Calculated properties

HISS gives an In<sub>Sc</sub>[0] center (site 2 of 4) in orthorhombic Sc<sub>5</sub>In<sub>3</sub>N<sub>8</sub> (Fmm2, No. 42) (supercell size: 48 atoms) a calculated widest gap near the Fermi level of 3.169 eV and a calculated gap between filled and empty levels of 3.169 eV.

r2SCAN+D3(BJ) predicts that a Bi<sub>Ag</sub> center in 3R-AgGaO<sub>2</sub> (substitution level 1/13) has a calculated widest gap near the Fermi level of 0.790 eV and a calculated gap between filled and empty levels of 0.345 eV. As measured, undoped AgGaO2 (3-layer polytype, R-3m) has a band gap of 2.5 eV (powder, diffuse reflectance).